orthorhombic La6AgSi2 (Immm, #71) by r²SCAN -> magnetisation μ_0M 0.020 T, spin polarization at the Fermi level -7 %
cubic MnCr2Se4 (Fd-3m, #227) by r²SCAN + SOC -> orbital magnetic moment of manganese with spins along the a axis 0.008 μ_B, orbital magnetic moment of chromium with spins along the a axis -0.004 μ_B, orbital magnetic moment of selenium with spins along the a axis 0.003 μ_B
tetragonal ordered CsRbTe0.5Se0.5 (P4mm, #99) by r²SCAN -> r²SCAN bandgap excluding SOC 2.22 eV
Y2HfSe5 (Pnma) by r²SCAN -> effective mass of holes in the c direction 0.46 m0, hole effective mass along the b axis 0.74 m0, hole effective mass along the a axis 0.86 m0
triclinic K4BeO3 (P-1, #2) by r²SCAN + SOC -> valence-band spin splitting Δ_v 0.00 meV, valence-band spin-splitting constant 0.00 eV Å, spin splitting of the conduction band 0.00 meV, spin-splitting strength α in the conduction band 0.00 eV Å
TaF5 (Pnma) by r²SCAN+rVV10 shifted to the HSE06 gap -> n(0) 1.51, ε_∞ 2.28, 589 nm refractive index 1.52, static electronic birefringence 0.014, double refraction for 589 nm light 0.015, Abbe number V_d 67
hexagonal Zr5CSb3 (P6_3/mcm, #193) by r²SCAN -> plasma frequency 2.11 eV, Fermi-surface rms average of v_F 2.22 ×10⁵ m/s, bulk resistivity × electron mean free path 27.2 ×10⁻¹⁶ Ω m², minimum plasma frequency 1.77 eV, ħω_p (max) 2.67 eV, ρλ product along the best axis 18.3 ×10⁻¹⁶ Ω m²
hexagonal Y3Rh9In3Si2 (P-62m, #189) by r²SCAN -> spectral extent of optical hyperbolicity 0.00 eV, ⟨ε_2^inter⟩ (800–2500 nm) 36
tetragonal EuPtGe3 (I4mm, #107) by r²SCAN -> total magnetic moment per atom 0.0 μB/atom; vs observed: saturation moment per atom 1.3 μB (BaNiSn3-type tetragonal, single crystal, in a saturating field, 1.85 K, magnetisation)
rhombohedral CeAg8Se6 (R-3, #148) by r²SCAN -> formation energy -0.5 eV per atom
orthorhombic Au2Ga (Cmc2_1, #36) by r²SCAN -> CIELAB lightness L* 90, color coordinate a* -1, CIELAB b* 2, CIELAB chroma 2
Co6Zn2CN (P4/mmm) by r²SCAN -> Zn magnetic moment -0.06 μ_B, C magnetic moment -0.04 μ_B, N magnetic moment 0.10 μ_B
hexagonal Sc3IrZn3Ge2 (P-62m, #189) by r²SCAN -> imaginary dielectric function ε_2 (interband only) at 3 eV 17, imaginary dielectric function ε_2 (interband only) at 5 eV 8.6
CuMn10N8 (C2/m) by r²SCAN -> mean Bader basin volume V_Bader of Cu 11.9 Å^3, mean Bader basin volume V_Bader of Mn 10.0 Å^3, mean Bader basin volume V_Bader of N 10.6 Å^3
tetragonal SrNi4In6 (I-42m, #121) by r²SCAN -> optical dielectric constant (real part, 633 nm) 5.0, Im(ε) at 633 nm 29
monoclinic PbMnIn2Br6 (P2_1/c, #14) by r²SCAN+U+rVV10 -> maximum local spin magnetic moment μ_spin within a sphere 4.55 μ_B, energy by which the best altermagnetic configuration is favored over the best non-altermagnetic one -1.4 meV per magnetic atom